First-principles data

ZnSiO₃ (space group Ibam, #72) | GGA-PBEsol | energy relative to the Cm phase -227.5 meV/atom
HfCo₄Al₈ (space group I4/mmm, #139), (110) in-plane biaxial strain of +3% | DFT-LDA | electronic density of states near the Fermi level (within about 0.4 eV) 0.630 states/eV per atom
CuGeO₂ (space group Cmc2₁, #36) | GGA-PBE | calculated density 5.677 g/cm^3 | mean nearest-neighbour distance 1.939 angstrom | a 3.959 angstrom | b 5.377 angstrom | cell length c 9.242 angstrom | mean bond length between the Cu site and its 5 nearest neighbours 2.218 angstrom
Cd₆S₃Se₂Te (space group P31m, #157), uniaxial strain ε = -1.5% along [11̄00] | GGA-PBE | a 7.441 angstrom | cell length c 7.117 angstrom | calculated density 5.085 g/cm^3 | mean nearest-neighbour distance 2.611 angstrom | shortest Cd–neighbor distance in the first coordination shell 2.569 angstrom | d_max from Cd to its first coordination shell 2.845 angstrom
WO₃ (space group P4/nmm, #129) | GGA-PBEsol (remark: doubtful) | CBM effective mass 0.24 mₑ; vs observed: WO3 (P21/c): electron mass = 0.9 m_e (298 K, approximate value)
Na6SbBi (space group P-6m2) | HSE | theoretical energy band gap 0.47 eV
Si₃C₅ (space group P4̄3m, #215), under biaxial strain of -2.25% in the (001) plane, other dimensions fixed | PBE+D3 | theoretical energy band gap 1.25 eV
SnGe₃Te₄ (space group C2/m, #12), uniaxial strain ε = -1.2% along [100] | PBE0 (remark: doubtful: the k-points may have missed a band edge, or a crossing of bands) | theoretical energy band gap 0.51 eV
WNbO₄ (space group Cmmm, #65), at the lattice parameters of WTiO₄ | r²SCAN | electronic density of states near the Fermi level (within about 0.2 eV) 0.490 states/eV per atom
B2 LuAu (space group Pm3̄m, #221), (001) in-plane biaxial strain of +1% | WC | mean atomic volume 21.2 Å^3/atom; vs observed: unstrained LuAu (Pm-3m): volume = 21.35 Å³/atom (diffraction)
TiCo (space group R3̄m, #166) | GGA-PBEsol | calculated density 6.842 g/cm^3 | mean nearest-neighbour distance 2.477 angstrom | a 2.838 angstrom | cell length c 11.15 angstrom | closest interatomic contact involving cobalt 2.477 angstrom
Mg₂SiSe₆S, two-dimensional (2D) nanosheet, -0.75% in-plane biaxial strain | GGA-PBE (remark: doubtful: the cells may differ in a second way, such as a distortion that only some of them made, so their differences needn't come from the stated change) | mean nearest-neighbour distance 2.352 angstrom | distance between the outermost atomic planes 3.419 angstrom | shortest Si–neighbor distance in the first coordination shell 2.257 angstrom | d_max from Si to its first coordination shell 2.348 angstrom
Cd₂TiSnO₆ (space group R3, #146), (0001) in-plane biaxial strain of +1% | GGA-PBE | theoretical energy band gap 2.14 eV
Mn₂PdAu (space group Fm3̄m, #225) | DFT-LDA (remark: not the ground state) | mean atomic volume 14.6 Å^3/atom
ScAuC (space group P63mc) | PET-MAD-S 1.6 (machine-learned potential) | isotropic shear modulus μ (Hill approximation) 40.68 GPa | Hill-averaged Young's modulus 108.3 GPa | C11 146.5 GPa | C12 83.54 GPa | C13 86.39 GPa | C33 155.8 GPa
CsCl-type CsBr (space group Pm-3m), on the lattice of CsCl | DFT-LDA (remark: without LO-TO splitting) | top zone-centre optical mode 118 cm^-1; vs observed: unstrained CsBr (Pm-3m): highest zone-centre phonon = 76.39 cm⁻¹ (measured phonon dispersion)